Computed values

Compound, Space group, observed, Method, Remark, ω_max(Γ) [cm^-1]
LiSbTe₂, R-3m, -, HSE06+D3, without LO-TO splitting, 246
FSSc, C2/m, -, r2SCAN+D4, without LO-TO splitting, 490
K4Li3Be3(BF4)F12, P-43n, -, r2SCAN+rVV10, without LO-TO splitting, 1081
ordered Ge₀.₅Si₀.₅AsSe, Pnna, -, r2SCAN+rVV10, without LO-TO splitting, 457
B₂MgO₄, Pbcn, -, HSE06, without LO-TO splitting, 1607
AsPRu, Pmn2₁, -, r2SCAN+rVV10, without LO-TO splitting, 458
alpha-NaFeO2-type BiKSe₂, -, -, r²SCAN, without LO-TO splitting, 158
F₂GeLa₂, P-3m1, -, r²SCAN, without LO-TO splitting, 264
CuSe₃TlZr, Cmcm, -, r²SCAN, without LO-TO splitting, 226
PtSe, P4₂/mmc, -, r²SCAN, without LO-TO splitting, 286
C₄O₇Zr₂, Cmmm, -, r2SCAN+rVV10, without LO-TO splitting, 1833
K3AuTe2, R-3c, -, r2SCAN+rVV10, without LO-TO splitting, 195
BF₄Li, I-4, -, r2SCAN+rVV10, without LO-TO splitting, 1047
AgBr₂Li, Pmn2₁, -, r²SCAN, without LO-TO splitting, 319
Br₄ClLaO₄, Pc, -, r2SCAN+rVV10, without LO-TO splitting, 793
Be₄MgS₅, C2, -, r²SCAN, without LO-TO splitting, 631
Ruddlesden-Popper Ba₂O₄Pb, I4/mmm, -, r²SCAN, without LO-TO splitting, 557
SbI3Cl8, P-1, -, r2SCAN+D4, without LO-TO splitting, 356
BaLa2O4, Fd-3m, -, r²SCAN, without LO-TO splitting, 488
hexagonal BN, -, "highest zone-centre phonon 1366 cm⁻¹ (hexagonal, AA' stacking, Raman spectroscopy)", r2SCAN+rVV10, without LO-TO splitting, 1371
AlHgS₂, P-1, -, r2SCAN+rVV10, without LO-TO splitting, 510
BaH₉Re, P6₃/mmc, "highest zone-centre phonon 1991 cm⁻¹ (powder, Raman spectroscopy)", r²SCAN, without LO-TO splitting, 2130
Cl₅Rb, Cm, -, r2SCAN+rVV10, without LO-TO splitting, 465
SbTe₄TlZn₂, P-3m1, -, r2SCAN+rVV10, without LO-TO splitting, 194